Experiment gives bulk GeS0.5Se0.5 (alloy, Pnma) a band gap of 1.28 eV (optical absorption). We ran HSE06@PBE on a sheet of ordered GeS₀.₅Se₀.₅ (space group P2₁/m) (1 layer) and found that its theoretical electronic band gap is 1.7 eV.
In the lab, CdTe (F-43m) shows a band gap of 1.45 eV (bulk). We ran PBE+D3(BJ) on cinnabar CdTe (space group P3121) and found that its theoretical electronic band gap is 0.2 eV.
As measured, bulk PbF2 (phase not stated) has a band gap of 5.8 eV (300 K). We ran LAK on the (010) surface of alpha-PbF2 (space group Pnma) (3.9 Å film) and found that its theoretical electronic band gap is 5.2 eV.
We ran DFT-PBEsol on the (100) face of NiFe (space group C2) (8.1 Å film) and found that its theoretical electronic band gap is 0.0 eV.
In experiments on bulk BP (zincblende, F-43m), the band gap is 2.1 eV (300 K). We ran rev-vdW-DF2 on a sheet of BP (space group P-6m2) (3 layers) and found that its theoretical electronic band gap is 0.8 eV.
When the (112̄0) face of NaAgClBr (space group R3m) (4.1 Å film) is calculated with DFT-HSE06, the theoretical electronic band gap is 4.4 eV.
When the (100) face of CrCS (space group Pmn2₁) (7.2 Å film) is calculated with DFT-PBE (remark: doubtful), the theoretical electronic band gap is 0.0 eV.
We ran HSE06@PBE on the (112̄0) face of ordered Ga₀.₅Al₀.₅As (space group P3m1) (6.0 Å film) and found that its theoretical electronic band gap is 1.5 eV.
When a sheet of Hf₂ZrSe₂S₄ is calculated with DFT-PBEsol, the theoretical electronic band gap is 0.7 eV.
We ran PBEsol+D3(BJ) on cubic CsPbCl₃ and found that its theoretical electronic band gap is 2.1 eV.
We ran DFT-PBEsol on the (100) face of RhCuAl₄ (space group I422) (9.0 Å film) and found that its theoretical electronic band gap is 0.0 eV.
As measured, bulk HfO2 (monoclinic, P21/c) has a band gap of 6.0 eV (approximate). We ran HSE06@PBE on the (010) face of m-HfO₂ (7.7 Å film) and found that its theoretical electronic band gap is 3.3 eV.